{"compound": "Br3Mg2PPb", "space_group": "P4/mmm, No. 123", "method": "PET-OMAD-S (machine-learned potential)", "remark": "without LO-TO splitting", "highest optical phonon frequency at Γ [cm⁻¹]": 220}
{"compound": "BrClK2", "space_group": "R-3m, No. 166", "method": "BLYP", "remark": "without LO-TO splitting", "highest optical phonon frequency at Γ [cm⁻¹]": 136}
{"compound": "NbP", "space_group": "I41md", "method": "DFT (PBE)", "remark": "without LO-TO splitting", "highest optical phonon frequency at Γ [cm⁻¹]": 381, "lab value": "highest zone-centre phonon 389.2 cm⁻¹ (non-centrosymmetric body-centred tetragonal (NbAs type), single crystal, 300 K, polarized micro-Raman)"}
{"compound": "O3PbZr", "space_group": "P4mm, No. 99", "method": "DFT-LDA", "remark": "without LO-TO splitting", "highest optical phonon frequency at Γ [cm⁻¹]": 579}
{"compound": "NiSi2Zr", "space_group": "P4/mmm, No. 123", "method": "WC", "remark": "without LO-TO splitting", "highest optical phonon frequency at Γ [cm⁻¹]": 374}
{"compound": "Ge9Si", "space_group": "I-4m2", "system": "+2.25% shear strain between [100] and [001]", "method": "PET-OMAD-S (machine-learned potential)", "remark": "without LO-TO splitting", "highest optical phonon frequency at Γ [cm⁻¹]": 382}
{"compound": "phoenicochroite (CrO5Pb2)", "method": "DFT (PBEsol)", "remark": "without LO-TO splitting", "highest optical phonon frequency at Γ [cm⁻¹]": 891}
{"compound": "Ga3AlPSb3", "space_group": "P3m1", "method": "SevenNet-l3i5 (machine-learned potential)", "remark": "without LO-TO splitting", "highest optical phonon frequency at Γ [cm⁻¹]": 310}
{"compound": "cubic BiLi3", "method": "PBEsol+SOC", "remark": "without LO-TO splitting", "highest optical phonon frequency at Γ [cm⁻¹]": 318}
{"compound": "Na4AsBr", "space_group": "I4/mmm", "system": "-3% biaxial strain in the (001) plane, other dimensions held", "method": "DFT-LDA", "remark": "without LO-TO splitting", "highest optical phonon frequency at Γ [cm⁻¹]": 242}
{"compound": "PbCd2SSe2", "space_group": "P-3m1", "system": "+2.4% biaxial strain in the (0001) plane", "method": "PET-MAD-S 1.6 (machine-learned potential)", "remark": "without LO-TO splitting", "highest optical phonon frequency at Γ [cm⁻¹]": 210}
{"compound": "Fe3MnPd2Pt2", "space_group": "Pmmm, No. 47", "method": "PET-OMat-S (machine-learned potential)", "remark": "without LO-TO splitting", "highest optical phonon frequency at Γ [cm⁻¹]": 250}
{"compound": "CdZnO2", "space_group": "R3m", "method": "DFT (PBEsol)", "remark": "without LO-TO splitting", "highest optical phonon frequency at Γ [cm⁻¹]": 556}
{"compound": "TaMg", "space_group": "Pm-3m", "method": "DFT (PBE)", "remark": "doubtful; without LO-TO splitting", "highest optical phonon frequency at Γ [cm⁻¹]": 273}
{"compound": "CuAu-ordered GaInSb2", "space_group": "P-4m2, No. 115", "system": "(001)-plane biaxial strain: -1%", "method": "DFT-LDA", "remark": "without LO-TO splitting", "highest optical phonon frequency at Γ [cm⁻¹]": 210}
{"compound": "PbHgSe2", "system": "sheet, -0.75% biaxial strain in its plane", "method": "DFT (PBEsol)", "remark": "without LO-TO splitting", "highest optical phonon frequency at Γ [cm⁻¹]": 172}
{"compound": "HgMg3O6Zn2", "space_group": "P3m1, No. 156", "method": "MACE-MPA-0 (machine-learned potential)", "remark": "without LO-TO splitting", "highest optical phonon frequency at Γ [cm⁻¹]": 555}
{"compound": "Al2NP", "space_group": "P3m1, No. 156", "system": "at p = 5 GPa", "method": "DFT-LDA", "remark": "without LO-TO splitting", "highest optical phonon frequency at Γ [cm⁻¹]": 683}
{"compound": "PbCaSn2O6", "space_group": "P4/mmm", "method": "SevenNet-l3i5 (machine-learned potential)", "remark": "without LO-TO splitting", "highest optical phonon frequency at Γ [cm⁻¹]": 746}
{"compound": "MoN2Nb", "space_group": "P-3m1, No. 164", "method": "DFT (PBEsol)", "remark": "without LO-TO splitting", "highest optical phonon frequency at Γ [cm⁻¹]": 611}
{"compound": "MoS2Te2W", "space_group": "P-6m2, No. 187", "system": "(0001)-plane biaxial strain: -1.5%", "method": "PBE+D3(BJ)", "remark": "without LO-TO splitting", "highest optical phonon frequency at Γ [cm⁻¹]": 412}
{"compound": "La4N3F3", "space_group": "P2/m", "method": "r2SCAN meta-GGA", "remark": "without LO-TO splitting", "highest optical phonon frequency at Γ [cm⁻¹]": 555}
{"compound": "O6Pb2SiTi", "space_group": "P4/mmm, No. 123", "method": "SevenNet-0 (machine-learned potential)", "remark": "without LO-TO splitting", "highest optical phonon frequency at Γ [cm⁻¹]": 679}
{"compound": "α-SnO", "space_group": "P4/nmm", "system": "+2% biaxial strain in the (001) plane, other dimensions held", "method": "rVV10", "remark": "without LO-TO splitting", "highest optical phonon frequency at Γ [cm⁻¹]": 394}